The (010) surface of TiVSi4 (Amm2) (6.9 Å film) was studied in DFT-PBEsol, where its average nearest-neighbor distance equals 2.440 angstrom, its film thickness (nucleus to nucleus) equals 5.568 angstrom and its shortest nearest-neighbor distance equals 2.380 angstrom. A neutral arsenic-site vacancy in LuAsO4 (lutetium arsenate) (I4_1/amd) (48-atom cell, chemical potentials of the pure elements) was studied in PET-OMat-S (machine-learned potential), where its energy of formation equals 8.48 eV. BN (boron nitride) (P-6m2) was studied in rev-vdW-DF2, where its unit-cell edge length a equals 2.511 angstrom, its cell length c equals 6.477 angstrom, its density equals 2.331 g/cm^3, its average nearest-neighbor distance equals 1.449 angstrom and its average spacing between neighboring layers equals 3.238 angstrom. Measurements on it find a = 2.504, c = 6.674 Å (α-BN, graphite type). Measurements on BN (cubic, zincblende, F-43m) find a density of 3.48 g/cm³ (theoretical density). HfN6Ti4Zr (C2/m) was studied in MACE-MPA-0 (machine-learned potential), where its wavenumber of the lowest-lying optical phonon at the Brillouin zone centre (negative if imaginary) equals 123.8 cm^-1. A neutral Al-on-Mg antisite in MgAl2S4 (Fd-3m) (28-atom cell, from the pure elements) was studied in DFT-PBEsol, where its energy of formation equals 1.79 eV. Within hybrid DFT (HSE06), the (0001) surface plane of Rh2O3 (rhodium sesquioxide) (R-3c) (d_slab = 9.4 Å) is found to have a conduction band minimum below the vacuum level of 4.19 eV. Within PBE+D3(BJ), an isolated sheet of S10Sn4V (C2/m) (1L) is found to have a formation energy of -0.49 eV/atom. Within DFT-PBE, cubic perovskite cesium cadmium fluoride is found to have a unit-cell edge length a of 4.547 angstrom, a density of 5.338 g/cm^3, an average nearest-neighbor distance of 2.462 angstrom and a mean interatomic distance between cadmium and its 6 nearest neighbouring atoms of 2.274 angstrom. Measurements on CsCdF3 (Pm-3m) find a = 4.467 Å (cubic perovskite, 300 K, synchrotron powder x-ray diffraction) and a density of 5.639 g/cm³ (perovskite (cubic), 298 K, X-ray).